{"compound": "PbO2", "space_group": "I41/amd", "system": "+1.5% biaxial strain in the (100) plane", "method": "LDA", "remark": "without LO-TO splitting", "top optical phonon [cm-1]": 667, "experimental value": "unstrained PbO2 (P42/mnm): highest zone-centre phonon 653 cm⁻¹ (Raman)"}
{"compound": "SnFeRuZr", "space_group": "F-43m", "system": "[110] axis strained by +2.4%, remaining dimensions unchanged", "method": "rMS-RPBEl", "calculated smallest direct gap [eV]": 0.289}